| Formula | Symmetry | System | experiment | Method | Remark | Result |
|---|---|---|---|---|---|---|
| La2ZrO5 | Cmcm, orthorhombic | - | - | r2SCAN | - | a 4.217 Å; b-axis length 12.03 Å; lattice constant c 11.20 Å |
| CaCrF6 | R-3, rhombohedral | - | a = 5.336, c = 14.153 Å (diffraction) | r2SCAN | - | a 5.279 Å; lattice constant c 14.23 Å |
| TaNb3As2P2 | C2 | Se substituting for P, 25% Se | - | r2SCAN | - | a 4.822 Å; b-axis length 11.64 Å; lattice constant c 4.821 Å; average bond length at the dopant site (6 nearest neighbors) 2.618 Å; ΔV/V (per-atom volumes) 1.302 % |
| Nb4WC2N3 | P-6m2 | Hf substituting for W, 1 in 4 | - | r2SCAN | - | a 2.980 Å; lattice constant c 14.35 Å; average bond length at the dopant site (6 nearest neighbors) 2.224 Å; ΔV/V (per-atom volumes) 0.633 % |
| MgCd7Te8 | I-42m | In substituting for Cd (site 3 of 3), 1 in 14 | - | r2SCAN | - | a 6.572 Å; lattice constant c 26.28 Å; average bond length at the dopant site (4 nearest neighbors) 2.965 Å; ΔV/V (per-atom volumes) 1.154 % |
| Sc3ZnO | Pm-3m, cubic | - | - | r2SCAN | - | a 4.346 Å |
| ScPtGa | Pnma, orthorhombic | - | a = 6.308, b = 4.334, c = 7.514 Å (Guinier powder XRD, on the paper's own axes) | r2SCAN | doubtful: the k-mesh, or the interpolation on it, may be too coarse | a 6.385 Å |
| YSc2AlO6 | R3, rhombohedral | In on the Al site, 1/4 substitution | - | r2SCAN | - | a 5.347 Å; lattice constant c 14.26 Å; average bond length at the dopant site (6 nearest neighbors) 2.169 Å; ΔV/V (per-atom volumes) 2.390 % |